First-principles data

When monoclinic Ba$_8$Bi$_8$AtCl$_{39}$ (P2) is calculated with HSEsol, the calculated bandgap is 2.90 eV. We ran DFT-HSE06 on monoclinic Bi$_4$MgO$_9$ (P2/c) and found that its calculated bandgap is 2.38 eV. When orthorhombic Zr$_3$Si$_2$As$_4$ (Pmmn) is calculated with DFT-r2SCAN, the calculated bandgap is 0.00 eV. When Cs10LiBiCu4Nb4Te20 (C2) is calculated with DFT-HSE06, the calculated bandgap is 0.78 eV. In experiments on Cd0.2Zn0.8Se (alloy, zincblende, F-43m), the band gap is 2.37 eV (film, 300 K, spectroscopic ellipsometry). When tetragonal ordered Cd$_{0.2}$Zn$_{0.8}$Se (I$\bar{4}$) is calculated with DFT-HSE06, the calculated bandgap is 2.18 eV. We ran DFT-r2SCAN on Pt3GaSi5 (P-1) and found that its calculated bandgap is 0.00 eV. When monoclinic As$_2$O$_5$ (C2/c) is calculated with r2SCAN+rVV10, the calculated bandgap is 2.77 eV. We ran DFT-HSE06 on rhombohedral SrHgO$_2$ (R$\bar{3}$m) and found that its calculated bandgap is 4.02 eV. When cubic Tl$_4$MoO$_5$ (P2$_1$3) is calculated with DFT-r2SCAN, the calculated bandgap is 2.78 eV. When tetragonal Mg$_2$CdH$_6$ (P4$_2$/mnm) is calculated with HSEsol, the calculated bandgap is 3.31 eV. When rhombohedral Cs$_8$Ga$_{27}$As$_{19}$ (R3) is calculated with DFT-HSE06, the calculated bandgap is 0.79 eV. When hexagonal Ta$_2$WC$_3$ (P6$_3$/mmc) is calculated with DFT-HSE06, the calculated bandgap is 0.00 eV. We ran DFT-HSE06 on monoclinic Bi$_{12}$AuGa$_{11}$O$_{48}$ (C2/m) and found that its calculated bandgap is 0.00 eV. We ran DFT-HSE06 on triclinic Ti$_2$W$_8$Se$_{13}$S$_{16}$ (P$\bar{1}$) and found that its calculated bandgap is 1.09 eV. We ran DFT-r2SCAN on orthorhombic Mg$_3$Ag$_5$ (Cmmm) and found that its calculated bandgap is 0.00 eV. When triclinic TlCuMg$_{17}$Cd$_5$S$_{24}$ (P1) is calculated with r2SCANh, the calculated bandgap is 1.65 eV. When orthorhombic MgZn$_2$Be$_3$S$_6$ (Pna2$_1$) is calculated with DFT-HSE06, the calculated bandgap is 4.83 eV. We ran HSEsol on monoclinic Zn$_2$Al$_2$Se$_5$ (Cc) and found that its calculated bandgap is 2.93 eV. We ran DFT-PBEsol on La11Se12S4 (P-4) and found that its calculated bandgap is 0.00 eV. When monoclinic FePt$_3$Sb$_3$As$_3$Te$_2$ (P2$_1$) is calculated with DFT-HSE06, the calculated bandgap is 0.48 eV. We ran DFT-HSE06 on Cs2LaSmS4 (Pmma) (remark: 4f levels left out) and found that its calculated bandgap is 3.23 eV. When triclinic (H$_3$O)$_2$(N$_2$O$_5$)(NO$_3$)$_2$ (P$\bar{1}$) is calculated with DFT-HSE06, the calculated bandgap is 5.00 eV. When rhombohedral Tl$_4$AgNb$_3$O$_{14}$ (R$\bar{3}$m) is calculated with DFT-r2SCAN, the calculated bandgap is 0.19 eV. We ran DFT-HSE06 on rhombohedral ordered In$_{0.5}$Ga$_{0.5}$Te (R3m) and found that its calculated bandgap is 1.82 eV. We ran DFT-HSE06 on Nd3Cu3Sb4 (I-43d) (remark: 4f levels left out) and found that its calculated bandgap is 0.47 eV. We ran an optimally tuned hybrid with spin-orbit coupling on AgPS3 (C2/m) and found that its calculated bandgap is 2.74 eV. When tetragonal CuZn$_2$GaTe$_4$ (I$\bar{4}$) is calculated with an optimally tuned hybrid with spin-orbit coupling, the calculated bandgap is 1.42 eV. We ran DFT-HSE06 on orthorhombic Sb$_3$AsS$_6$ (Pmc2$_1$) and found that its calculated bandgap is 1.44 eV. When monoclinic Li$_2$HfO$_3$ (C2/c) is calculated with DFT-HSE06, the calculated bandgap is 6.07 eV. When orthorhombic Mg$_3$BeAl$_4$Si$_4$C$_9$ (Cmcm) is calculated with DD-r2SCANH, the calculated bandgap is 3.29 eV. We ran r2SCAN+rVV10 on tetragonal ordered Mg$_{0.5}$Zn$_{0.5}$SnAs$_2$ (I$\bar{4}$) and found that its calculated bandgap is 0.63 eV. We ran DFT-HSE06 on monoclinic ordered Hg$_{0.5}$Cd$_{0.5}$P$_2$ (Pc) and found that its calculated bandgap is 1.01 eV.